formula, space group, case, expt., method, remark, result
TiMo3N4, P63/mmc, -, -, r²SCAN, -, density of states N(E) averaged over approximately E_F ± 0.4 eV 0.445 states/eV per atom
Rh2Bi, Fm-3m, "neutral Rh interstitial, 24-atom cell", -, r²SCAN, -, density of states N(E) averaged over approximately E_F ± 0.4 eV 0.491 states/eV per atom
TiTaMo4, "Amm2, No. 38", "Hf substituting for Ti, 1 in 6", -, PBE, -, density of states N(E) averaged over approximately E_F ± 0.4 eV 0.710 states/eV per atom
(11-20)-oriented NiAs-type chromium antimonide surface, -, 4.0 Å film, -, PBE, -, density of states N(E) averaged over approximately E_F ± 0.4 eV 0.513 states/eV per atom; spin polarisation of the electronic states near the Fermi level 66.03 %; largest on-site spin moment 3.160 μB
HfTi4Se10, "P-3m1, No. 164", -, -, PBE, -, density of states N(E) averaged over approximately E_F ± 0.4 eV 0.290 states/eV per atom
Cu2MnNiAs2, "P21/m, No. 11", -, -, revTPSS, -, density of states N(E) averaged over approximately E_F ± 0.4 eV 0.464 states/eV per atom; spin polarisation of the electronic states near the Fermi level 12.08 %; largest on-site spin moment 3.615 μB
nickel oxide, "I4/mmm, No. 139", -, "NiO (NaCl type): ordered moment 1.8 μB (for Ni, low temperature, neutron diffraction)", LDA, not the ground state, density of states N(E) averaged over approximately E_F ± 0.4 eV 1.101 states/eV per atom; spin polarisation of the electronic states near the Fermi level -0.80 %; largest on-site spin moment 0.017 μB
YCoGa5, "P4/mmm, No. 123", "Ni substituting for Co, 1 in 4", -, LDA, -, density of states N(E) averaged over approximately E_F ± 0.4 eV 0.359 states/eV per atom
BiSb3, "Fm-3m, No. 225", -, -, revPBE, doubtful, density of states N(E) averaged over approximately E_F ± 0.4 eV 0.621 states/eV per atom
CaGaN, "P4/nmm, No. 129", -, -, PBE, "doubtful: the k-mesh, or the interpolation on it, may be too coarse", density of states N(E) averaged over approximately E_F ± 0.4 eV 0.163 states/eV per atom
PdZnAl4, "R-3m, No. 166", "In substituting for Zn, 1 in 4", -, PBEsol, -, density of states N(E) averaged over approximately E_F ± 0.4 eV 0.307 states/eV per atom
Ti4Pt3NiSi8, "Pm, No. 6", "neutral Ti vacancy defect (next to 2 Pt and 6 Si), 32-atom cell", -, r²SCAN, -, density of states N(E) averaged over approximately E_F ± 0.4 eV 0.519 states/eV per atom
TiTa2NbC4, "P2/m, No. 10", "B substituting for C (next to 1 Nb, 3 Ta and 2 Ti), 12.5% B", -, PBEsol, -, density of states N(E) averaged over approximately E_F ± 0.4 eV 0.317 states/eV per atom
InGa2SbAs2, "P3m1, No. 156", -, -, LDA, doubtful, density of states N(E) averaged over approximately E_F ± 0.4 eV 0.046 states/eV per atom
B6N3AsP2, "Cm, No. 8", "Sn substituting for P (site 2 of 2), 1 in 4", -, optB88-vdW, -, density of states N(E) averaged over approximately E_F ± 0.4 eV 0.043 states/eV per atom
TbAuCu4, "F-43m, No. 216", -, "ordered moment 8.9 μB (for Tb, neutron powder diffraction)", PBE, -, density of states N(E) averaged over approximately E_F ± 0.4 eV 1.229 states/eV per atom; spin polarisation of the electronic states near the Fermi level -61.10 %; largest on-site spin moment 5.779 μB